DFT results

compound	space group	system	method	remark	result	experiment
α-CF4	-	(20-1) surface plane	r2SCAN+rVV10	-	surface energy 0.10 J/m2	-
Li3Pd2Tl4	P-3m1	-	r²SCAN	-	share of the positive part of the expansion at 300 K that modes with a negative Grüneisen parameter cancel, by r2SCAN 0.00 %; mean linear thermal expansion at 300 K in the full quasi-harmonic approximation by r2SCAN 40.7 10⁻⁶/K; product of Young's modulus and the square of r2SCAN's mean linear expansion at 300 K 43.1 J/(m³ K²)	-
YbGaC3	#191	-	r²SCAN	-	volume 13.4 Å³/atom	-
Ra2SiSb4	#122	temperature: 300, bands: hse06, carriers: electrons, doping: 19	r2SCAN's bands fitted to HSE06's (with spin-orbit coupling)	-	band gap of the bands used, in HSE06 with spin-orbit coupling 0.67 eV	-
SiC	#61	-	DD-RSH-CAM	-	calculated band gap 3.63 eV	SiC (4H, P63mc): band gap 3.26 eV (below 5 K)
LuAsO4	#141	temperature: 300	Boltzmann equation in PET-MAD, on a structure that the potential relaxed and DFT didn't	-	mean lattice thermal conductivity at 300 K by the Boltzmann equation in a learned potential 9.52 W/(m K); lattice thermal conductivity in its best direction at 300 K by the Boltzmann equation in a learned potential 12.17 W/(m K); lattice thermal conductivity in its worst direction at 300 K by the Boltzmann equation in a learned potential 8.19 W/(m K); ratio of the best direction's lattice thermal conductivity to the worst's at 300 K by the Boltzmann equation in a learned potential 1.49; mean lattice thermal conductivity with one isotope of each element at 300 K by the Boltzmann equation in a learned potential 9.53 W/(m K); mean width of the phonons, as a share of their frequency, at 300 K by the Boltzmann equation in a learned potential 1.42 %	-
TiRuTe	#216	temperature: 300	Boltzmann equation in PET-MAD, on a structure that the potential relaxed and DFT didn't	-	mean lattice thermal conductivity at 300 K by the Boltzmann equation in a learned potential 18.61 W/(m K); lattice thermal conductivity in its best direction at 300 K by the Boltzmann equation in a learned potential 18.61 W/(m K); lattice thermal conductivity in its worst direction at 300 K by the Boltzmann equation in a learned potential 18.61 W/(m K); ratio of the best direction's lattice thermal conductivity to the worst's at 300 K by the Boltzmann equation in a learned potential 1.00; mean lattice thermal conductivity with one isotope of each element at 300 K by the Boltzmann equation in a learned potential 19.80 W/(m K); mean width of the phonons, as a share of their frequency, at 300 K by the Boltzmann equation in a learned potential 0.30 %	-
Ba3SrHgMn2O9	#150	-	r2SCAN+U	-	calculated least direct gap 2.64 eV	-
WMo3O6	#146	temperature: 300	Boltzmann equation in r2SCAN+U	without scattering by spins	mean lattice thermal conductivity in r2SCAN+U at 300 K 18.8 W/(m K); lattice thermal conductivity in its worst direction at 300 K by the Boltzmann equation in r2SCAN+U 14.21 W/(m K); ratio of the best direction's lattice thermal conductivity to the worst's at 300 K by the Boltzmann equation in r2SCAN+U 1.97	-
SrPt3O4	#223	-	r²SCAN	-	density 12.08 g/cm³; energy above competing phases 54 meV/atom; cohesive energy 4.99 eV/atom; states at Fermi level 0.13 per eV per atom	-
CrBS3	#167	-	HSE	-	calculated least direct gap 1.69 eV	-
CdP2	#36	temperature: 300	r2SCAN+rVV10	-	lattice thermal conductivity along c at 300 K by the Boltzmann equation in r2SCAN 4.73 W/(m K)	CdP2 (P43212): thermal conductivity 15 W/(m K) (single crystal, 300 K)